DFT results

At the GAM level, tetragonal TiIr2Ni (I-4m2) shows a V/N of 13.7 Å³/atom.
At the DFT (r2SCAN) level, Cu2GeTe3 (Imm2) (+0.5% uniaxial strain along [001]) shows a V/N of 26.8 Å³/atom.
At the DFT (r2SCAN) level, rhombohedral KHF2 (R-3m) shows a V/N of 16.9 Å³/atom. Measurements on KHF2 (I4/mcm) find a volume of 13.68 Å³/atom (diffraction).
At the DFT (r2SCAN) level, orthorhombic MnGa2SbO8 (Cmmm) (at 20 gigapascals) shows a V/N of 9.4 Å³/atom.
At the PET-OMAD-S+D3(BJ) (machine-learned potential) level, hexagonal Mg2LaZnSb3 (P63/mmc) shows a V/N of 28.1 Å³/atom.
According to hybrid DFT (HSE06), tetragonal Mo4IrRhCu2 (P4/mmm) (biaxially strained by -1.5% in the (001) plane) has a V/N of 13.8 Å³/atom.
At the DFT-PBEsol level, monoclinic Au2HgSiSTe3 (Cm) shows a V/N of 27.5 Å³/atom.
According to DFT (r2SCAN), tetragonal MgIrLi2 (I4/mmm) has a V/N of 14.6 Å³/atom.
At the MS2 level, trigonal Ti6C (P-31m) shows a V/N of 15.7 Å³/atom.
According to DFT (r2SCAN), tetragonal NbS (I41md) has a V/N of 15.6 Å³/atom. Experiment gives NbS (P-6m2) a volume of 15.55 Å³/atom (diffraction).
According to DFT (r2SCAN), monoclinic Sr3WO6 (C2/m) has a V/N of 15.0 Å³/atom.
At the DFT-PBEsol level, monoclinic Hf5Zr3Pt2Cu2 (Cm) (at 3 gigapascals) shows a V/N of 18.4 Å³/atom.
At the DFT (r2SCAN) level, rhombohedral Pb2Zn3Te5 (R3m) (at 3 gigapascals) shows a V/N of 32.4 Å³/atom.
According to rMS-RPBEl, orthorhombic TaNbSbO7F (Amm2) has a V/N of 12.3 Å³/atom.
According to hybrid DFT (HSE06), monoclinic Pb3MoO6 (C2/m) (biaxially strained by -1% in the (001) plane) has a V/N of 15.4 Å³/atom.
According to PET-MAD-S 1.6+D3(BJ) (machine-learned potential), Cd4BeS5 (I-4m2) has a V/N of 22.4 Å³/atom.
At the hybrid DFT (HSE06) level, monoclinic K2SnSeTe (P21/m) (uniaxial [010] strain of +1.5%) shows a V/N of 40.2 Å³/atom.
According to SevenNet-0 (machine-learned potential), Sn2GeO3 (C2/c) has a V/N of 15.6 Å³/atom.
According to PET-MAD-S 1.6 (machine-learned potential), W4Ir2PtAg (Pmm2) (-0.5% biaxial strain in the (001) plane) has a V/N of 15.1 Å³/atom.
According to DFT (r2SCAN), tetragonal CsRb2TcO4 (I-42m) (remark: doubtful: the cells may be in different spin or electronic states, so their differences needn't come from the stated change) has a V/N of 21.7 Å³/atom.
At the PET-OMAD-S (machine-learned potential) level, rhombohedral Hf2Zr2C3O (R-3m) (at 15 gigapascals) shows a V/N of 11.5 Å³/atom.
At the r2SCAN+D3(BJ) level, monoclinic TiMo2S6 (Cm) shows a V/N of 18.1 Å³/atom.
According to DFT-PBEsol, orthorhombic Ca8Bi3SbO2 (Amm2) has a V/N of 25.6 Å³/atom.
According to OFR2, ZrCo2Zn (Fm-3m) has a V/N of 13.2 Å³/atom.
At the BLYP level, tetragonal LiInGa4Se8 (P-42m) shows a V/N of 28.3 Å³/atom.
According to DFT (r2SCAN), orthorhombic V2NiAl2B2 (Cmmm) (biaxially strained by -2% in the (001) plane) has a V/N of 10.3 Å³/atom.
At the GFN1-xTB (tight binding) level, NbMo2S3Se3 (P3m1) (+1% uniaxial strain along [1-100]) (remark: doubtful: it relaxed to a cell whose proportions differ from the given one's by over 8%) shows a V/N of 18.0 Å³/atom.
At the DFT (r2SCAN) level, monoclinic CsHP2MoO9 (P21/c) shows a V/N of 15.6 Å³/atom. Measurements on it find a volume of 15.16 Å³/atom (diffraction).
According to SCAN, trigonal TiCo2NiSi5 (P3m1) (uniaxial [11-20] strain of +1.6%) has a V/N of 13.2 Å³/atom.
At the PET-OMat-S (machine-learned potential) level, BaMoAsO6 (P-31c) shows a V/N of 15.1 Å³/atom.
According to TPSS, cubic BaTlO3 (Pm-3m) has a V/N of 16.1 Å³/atom.
At the DFT (r2SCAN) level, trigonal Zn2Hg2SSe3 (P3m1) shows a V/N of 25.2 Å³/atom.